N8SiTi5 (space group I-4) by DFT-PBE → lattice parameter a 7.036 Å, lattice constant c 6.974 Å, crystal density 3.650 g cm⁻³, average nearest-neighbor distance 1.858 Å, shortest Si–neighbor distance in the first coordination shell 1.777 Å, largest Si–ligand distance in the first coordination shell 1.777 Å
SiO2 (space group Fd-3m) by DFT (LDA) → lattice parameter a 7.426 Å, crystal density 1.949 g cm⁻³, average nearest-neighbor distance 1.608 Å [measured: a = 7.13 Å (high cristobalite, high-temperature cubic phase), density 2.22 g/cm³ (high-temperature cristobalite (cubic), high-temperature form)]
Ge4Ru3Si (space group P3m1), -0.75% (0001) biaxial strain by DFT (r2SCAN) → lattice parameter a 3.869 Å, lattice constant c 10.82 Å, crystal density 7.364 g cm⁻³, average nearest-neighbor distance 2.420 Å, shortest Si–neighbor distance in the first coordination shell 2.387 Å, largest Si–ligand distance in the first coordination shell 2.578 Å
Ag2H2OSe (space group Pm) by DFT-PBEsol → lattice parameter a 4.204 Å, cell parameter along the b axis 4.207 Å, lattice constant c 5.005 Å, crystal density 5.939 g cm⁻³, average nearest-neighbor distance 1.566 Å, lattice parameter β (conventional cell) 99.03 degrees
HfNbV2O8 (space group C2/m), -1.2% biaxial strain in the (100) plane by DFT-PBE → lattice parameter a 9.542 Å, cell parameter along the b axis 6.079 Å, lattice constant c 4.638 Å, crystal density 6.188 g cm⁻³, average nearest-neighbor distance 1.982 Å, shortest Nb–neighbor distance in the first coordination shell 1.979 Å
TiFeO4 (space group C222), -0.75% uniaxial strain along [110] by DFT-PBEsol → lattice parameter a 5.231 Å, cell parameter along the b axis 9.530 Å, lattice constant c 5.178 Å, crystal density 4.315 g cm⁻³, average nearest-neighbor distance 1.885 Å, shortest Ti–neighbor distance in the first coordination shell 1.907 Å
Al2PbGeI2, sheet by DFT-PBE → lattice parameter a 4.088 Å, average nearest-neighbor distance 2.865 Å, thickness t measured between outermost atomic centres 8.587 Å
Ag2Au3Pd4Sn3 (space group P-3m1) by DFT-PBEsol → lattice parameter a 4.590 Å, lattice constant c 11.28 Å, crystal density 12.82 g cm⁻³, average nearest-neighbor distance 2.753 Å
wurtzite-derived GeMgN2, +2% (100) biaxial strain by DFT (LDA) → lattice parameter a 5.377 Å, cell parameter along the b axis 6.693 Å, lattice constant c 5.236 Å, crystal density 4.404 g cm⁻³, average nearest-neighbor distance 1.912 Å, shortest N–neighbor distance in the first coordination shell 1.856 Å [measured: GeMgN2 (Pna21): a = 5.502, b = 6.625, c = 5.184 Å (293 K, powder XRD, on the paper's own axes); unstrained GeMgN2 (Pna21): density 4.41 g/cm³ (X-ray density, X-ray powder diffraction)]
Co2CuRu (space group C2/m), uniaxially strained by +3.6% along [010] by DFT-PBEsol (remark: not the ground state) → lattice parameter a 8.315 Å, cell parameter along the b axis 2.620 Å, lattice constant c 4.309 Å, crystal density 10.19 g cm⁻³, average nearest-neighbor distance 2.497 Å, shortest Ru–neighbor distance in the first coordination shell 2.498 Å
CsCuF6Fe (space group C2/c) by PBE+U → lattice parameter a 10.27 Å, cell parameter along the b axis 10.79 Å, lattice constant c 7.237 Å, lattice parameter β (conventional cell) 132.3 degrees
RuCuAl4 (space group P4/mmm), -1.5% biaxial strain in the (110) plane by DFT-PBEsol → lattice parameter a 4.273 Å, lattice constant c 5.310 Å, crystal density 4.669 g cm⁻³, average nearest-neighbor distance 2.509 Å, shortest Ru–neighbor distance in the first coordination shell 2.506 Å, largest Ru–ligand distance in the first coordination shell 2.655 Å